Hf3ZrCN3 in No. 221, (110) in-plane biaxial strain of +0.8% / r2SCAN+SOC / computed band gap 0.00 eV
Cd5Hg2S6Se in No. 44, uniaxial strain ∥ [100]: -2% / HSE / computed band gap 1.12 eV
MoAl in No. 129 / HSE / computed band gap 0.00 eV
BiSbO3 in No. 33, uniaxial strain ∥ [100]: +3% / HSE / computed band gap 3.37 eV
NbZnI4 in No. 12 / r2SCAN+D3(BJ) / computed band gap 0.00 eV
BaZn3In in No. 107 / HSEsol / computed band gap 0.00 eV
NbMoSi in No. 46 / GGA-PBEsol / computed band gap 0.00 eV
MgOCl in No. 12 / r2SCAN+rVV10 / computed band gap 3.19 eV
LaNiAgGa in No. 160 / HSE / computed band gap 0.00 eV
AlSCl in No. 156 / r2SCAN+D3(BJ) / computed band gap 4.22 eV
Sb4Se4TeS in No. 10 / r²SCAN / computed band gap 0.27 eV
ordered Si0.5Ge0.5O2 in No. 1, (100) in-plane biaxial strain of +0.5% / r2SCANh / computed band gap 6.12 eV
Mg6RuIn2 in No. 189 / PBEsol+DMFT / computed band gap 0.00 eV
CsRbK2BeAs2 in No. 160 / GGA-PBEsol / computed band gap 0.73 eV
alpha-SnS, (001) in-plane biaxial strain of +1.5% / HSE / computed band gap 1.47 eV; vs observed: unstrained SnS (orthorhombic (GeS-type, Pnma)): band gap = 1.16 eV (single crystal, 20 K, x-polarised optical absorption)
ordered Mg0.25Zn0.75Se in No. 156 / revM11 / computed band gap 7.09 eV